First-principles data

crystal  symmetry  system  functional  remark  cell volume per atom [Å³ per atom]  experiment
Mg5Se2Te3  C2/m  -  PET-MAD-S 1.6 (machine-learned potential)  -  24  -
wurtzite SiC  -  -  PBE+D4  -  10  volume 10.34 Å³/atom (diffraction)
ordered HgSe0.5Te0.5  P3m1, #156  -  Stillinger-Weber (force field)  -  31  -
TiV2MoN4  P3m1  P3m1 order with 9% unlike pairs  GFN1-xTB (tight binding)  -  9  -
trigonal Te  P3121, #152  -  PBE+D3(BJ)  -  32  volume 33.77 Å³/atom (diffraction)
Mo3ReS6Se2  P3m1  -  PBE+D3(BJ)  -  18  -
HfSi  Cmcm, #63  -  PET-OMat-S (machine-learned potential)  -  20  HfSi (Pnma): volume 16.97 Å³/atom (diffraction)
ZrHf2S4Se2  P3m1, #156  -1% (0001) biaxial strain  PET-MAD-S 1.6+D3(BJ) (machine-learned potential)  -  23  -
Ni2PI  R-3m, #166  -  PBEsol  -  16  -
alpha-HFeO2  -  -  PBE  not the ground state  9  volume 8.63 Å³/atom (273 K, diffraction)
WCrO6  P4/mmm  -1% biaxial strain in the (001) plane  MACE-MPA-0 (machine-learned potential)  -  13  -
W3HfSe6Te2  P-6m2, #187  -  rev-vdW-DF2  -  23  -
chalcopyrite NaPN2  I-42d, #122  -2.4% (001) biaxial strain  PET-OMAD-S (machine-learned potential)  -  11  unstrained NaPN2 (I-42d): volume 10.78 Å³/atom (diffraction)
BaGe  P63/mmc  started as wurtzite  PET-OMAD-S (machine-learned potential)  -  46  BaGe (Cmcm): volume 32.45 Å³/atom (diffraction)
CSi3  P3m1, #156  -  GFN1-xTB (tight binding)  -  16  -
YAl2InN4  I-4m2, #119  -  PET-MAD-S 1.6 (machine-learned potential)  -  11  -
Li8SnO6  R-3, #148  -  rigid-ion Morse (force field)  -  9  volume 8.77 Å³/atom (diffraction)
ScCu2InO4  P-3m1  +3% biaxial strain in the (0001) plane  MACE-MPA-0 (machine-learned potential)  -  14  -
Ta2O5  Cmmm, #65  -  PW91  -  14  Ta2O5 (Pmmm): volume 12.73 Å³/atom (diffraction)
Sn2CSi5  Cmm2, #35  -  r²SCAN  -  20  -
chalcopyrite CdGeP2  I-42d  +0.75% uniaxial strain along [100]  PBEsol  -  22  unstrained CdGeP2 (I-42d): volume 22.15 Å³/atom (diffraction)
Cd2SnSe2Te  I4/mmm, #139  -  LDA  -  25  -
Ru2NiAl3  P-3m1, #164  -  PBE  -  13  -
ordered W0.5Mo0.5  Imma, #74  -  PET-MAD-S 1.6 (machine-learned potential)  -  16  -
CsCl-type MgAu  -  -  r2SCAN+D3(BJ)  -  17  volume 17.48 Å³/atom (diffraction)
Cd2HgS2Se  Imm2, #44  -  Stillinger-Weber (force field)  -  26  -
WP  P63/mmc, #194  -  PBEsol  -  14  WP (Pnma): volume 14.39 Å³/atom (diffraction)
LiNbCl6  R-3, #148  uniaxially strained by -2.4% along [0001]  PBEsol  -  23  -
HfWO5  Cm, #8  +0.5% (100) biaxial strain  PBEsol  -  14  -
SiSn  C2/c  -0.5% biaxial strain in the (001) plane  PBE  -  27  -
YSc3Al2N6  Pmm2  -  PET-MAD-S 1.6+D3(BJ) (machine-learned potential)  -  11  -
TiW4  Fmmm, #69  -  PBE  -  16  -